Formula & Space group & System & Theory & Remark & Volume [Å³/atom] & measured \\
\hline
Zr3S2Se2Te2 & P-3m1 & ordered, space group P-3m1, 0% unlike pairs & rev-vdW-DF2 & - & 26 & - \\
C2H2N2S & Pnma & 8 GPa & rVV10 & - & 10 & - \\
CuMnO2 & P-1 & uniaxial strain ε = -1% along [100] & r2SCAN meta-GGA & - & 11 & unstrained CuMnO2 (C2/m): volume = 11.38 Å³/atom (diffraction) \\
In2ScB2N5 & R3m & - & PET-OMat-S (machine-learned potential) & - & 12 & - \\
KIrS2 & R-3m & - & r2SCAN meta-GGA & - & 20 & - \\
WPtS4 & P-3m1 & - & GFN1-xTB (tight binding) & doubtful: it relaxed to a cell whose proportions differ from the given one's by over 8% & 17 & - \\
BaHgIn & C2/m & - & r2SCAN meta-GGA & - & 32 & - \\
VC (vanadium carbide) & P63/mmc & initialized in the NiAs-type phase & r2SCAN meta-GGA & - & 9 & VC (Fm-3m): volume = 9.14 Å³/atom (diffraction) \\
Pb3SnHg2Te6 & Cmmm & - & r2SCAN meta-GGA & - & 32 & - \\
Fe2Rh5Ni & I4/mmm & - & DFT (PBEsol) & - & 13 & - \\
La3Co2O7 & I4/mmm & - & r2SCAN+rVV10 & doubtful & 12 & - \\
K2PdHg2Cl8 & C2/m & - & r2SCAN+rVV10 & - & 26 & - \\
TaNbS4 & P-3m1 & under biaxial strain of -1% in the (0001) plane & r2SCAN+D3(BJ) & - & 19 & - \\
Y6PdIn2 & P-62m & - & r2SCAN meta-GGA & - & 28 & - \\
Sc4RuCo & I422 & 8 GPa & DFT (PBEsol) & - & 17 & - \\
A15 V3Ge & Pm-3n & - & DFT-LDA & - & 13 & volume = 13.69 Å³/atom (diffraction) \\
W2MoSe6 & P-6m2 & 1.5 GPa & rev-vdW-DF2 & - & 20 & - \\
PbGeSeO6 & P312 & uniaxial strain ε = -1.5% along [0001] & MACE-MPA-0 (machine-learned potential) & - & 13 & - \\
SrMg2Cu & Cmcm & - & r2SCAN meta-GGA & - & 25 & - \\
Mg2YAsO6 & R3 & R3 order with 23% unlike pairs & DFT (PBEsol) & - & 11 & - \\
C3ClN & P21/m & - & r2SCAN+D3(BJ) & - & 17 & - \\
CoNiPt2 & Pmmm & ordered, space group Pmmm, 50% unlike pairs & DFT (PBEsol) & - & 13 & - \\
Sn9Si7 & P3m1 & at 2 GPa & GFN1-xTB (tight binding) & - & 27 & - \\
BaCu2AlS4 & I-42m & - & r2SCAN meta-GGA & - & 21 & - \\